DFT results

[PBE+D3] ordered In0.5Ga0.5As0.5Sb0.5 (Pmm2), (100) plane strained biaxially by -1.2%: calculated band gap = 0.0 eV
[EAM (force field)] MoCoAl10 (R-3) (remark: doubtful: it relaxed to a cell whose proportions differ from the given one's by over 8%): average volume per atom = 16 Å³ per atom
[PBE+D3(BJ)] AlB5As6 (Amm2): average DOS within approximately ±0.4 eV of the Fermi level = 0.069 states/eV per atom
[PBE+D3] Zn3SeTe2 (P3m1): electron band mass = 0.08 m0
[DFT (PBEsol)] Ba2TiMoO6 (P4/mmm): calculated band gap = 0.0 eV
[DFT (PBEsol)] SrLa2TiO6 (R32): average volume per atom = 17 Å³ per atom
[PBE+D3(BJ)] ordered In0.8Ga0.2Sb (R3m) (remark: doubtful): average DOS within approximately ±0.2 eV of the Fermi level = 0.031 states/eV per atom
[PET-OMAD-S (machine-learned potential)] fcc Pt, -1.5% biaxial (001) strain at constant perpendicular cell length: E(ε) − E(0) = 12.17 meV atom⁻¹, average in-plane stress (tensile positive) = -9.104 GPa
[DFT (PBE)] α-PbO2-type GeO2 (Pbcn): lowest ω_opt(Γ) (< 0 if imaginary) = 176.9 cm^-1, mean electronic dielectric constant ε∞ = 4.744, zero-frequency electronic refractive index (directional average) = 2.178; vs measured: GeO2 (P42/mnm): electronic permittivity 4.4 (along c); GeO2 (amorphous): refractive index 1.606 (fused)
[r2SCAN+rVV10] ordered Ge0.5Si0.5O2 (P2_12_12) (remark: doubtful): reciprocal of the direction-averaged inverse hole effective mass = 1.042 m0
[r2SCAN meta-GGA] ordered Ge0.75Si0.25O2 (C2/m): calculated band gap = 3.0 eV
[r2SCAN meta-GGA] wurtzite InAs (P6_3mc), (0001) plane strained biaxially by +1% (remark: doubtful: so small a gap may close between the k-points): calculated band gap = 0.1 eV; vs measured: InAs (wurtzite, P63mc): band gap 0.44 eV (nanostructure, 300 K, polarized photocurrent spectroscopy)
[DFT (PBEsol)] ordered Mg0.75Hg0.25F2 (Pmmm) (remark: doubtful): reciprocal of the direction-averaged inverse hole effective mass = 1.642 m0
[r2SCAN meta-GGA] ordered PbZr0.5Ti0.5O3 (P4/mmm), Pmmm prior to relaxation: average volume per atom = 13 Å³ per atom
[DFT (PBEsol)] ScInGa2O6 (R3), +2% uniaxial strain along [1-100]: calculated band gap = 2.7 eV
[SevenNet-0 (machine-learned potential)] Sr2RuSnO6 (I4/m), [001] axis strained uniaxially by +1.6%: E(ε) − E(0) = 1.711 meV atom⁻¹, uniaxial stress σ (positive in tension) = 2.537 GPa
[HSE03] Sb2S3, sheet: electron affinity (EA) = 4.2 eV
[PBE+U] SrVBO4 (Ccc2): formation enthalpy = -2.9 eV per atom
[optB88-vdW] NaInBr4 (P3m1) (remark: without LO-TO splitting): ω_max(Γ) = 172 cm^-1
[DFT (PBEsol)] Ni4SiGe3 (Pm): average volume per atom = 13 Å³ per atom
[r2SCAN meta-GGA] MgSiP2 (P3m1) (remark: without LO-TO splitting): ω_max(Γ) = 573 cm^-1
[PBEsol0] ordered MoSe1.5Te0.5 (P3m1), +1.6% biaxial (0001) strain at constant perpendicular cell length: calculated minimum direct band gap = 2.091 eV; vs measured: MoSe1.5Te0.5 (alloy, P63/mmc): optical gap 1.42 eV (1 layer, photoluminescence peak)
[r2SCAN meta-GGA] Ti3MoN2 (Imm2), +3% uniaxial strain along [001], other dimensions held: average DOS within approximately ±0.2 eV of the Fermi level = 0.670 states/eV per atom, E(ε) − E(0) = 8.654 meV atom⁻¹, uniaxial stress σ (positive in tension) = 7.531 GPa
[r2SCAN meta-GGA] YAlO3 (R3m): calculated minimum direct band gap = 2.709 eV